First-principles data

Compound	Symmetry	Functional	net magnetization [μB per atom]	measured
cubic Mn-Fe-Co-Al compound MnFeCoAl	No. 216	GGA-PBE	0.76	saturation moment per atom 0.775 μB (5 K, SQUID magnetometry)
rhombohedral Cr-Co-Cu compound CrCo2Cu	No. 166	GGA-PBE	0.14	-
trigonal ordered MnS0.5Te0.5	No. 156	GGA-PBE	0.00	-
cubic perovskite monostrontium ruthenate	-	r²SCAN	0.43	SrRuO3 (Pnma): saturation moment per atom 0.32 μB